Experiment gives Co (Fm-3m) a volume of 11.13 Å³/atom (diffraction). Calculations on fcc Co with PBE yield a volume of 11.0 Å³ per atom. With PBE, we obtain for TiSi2O6 [C222] a volume of 16.0 Å³ per atom. With r2SCAN+rVV10, we obtain for Pb2HfTiO6 [P4/mmm] a volume of 13.1 Å³ per atom. With PBEsol, we obtain for NaLiTe2 [P63/mmc] (-0.75% biaxial strain in the (0001) plane) a volume of 27.1 Å³ per atom.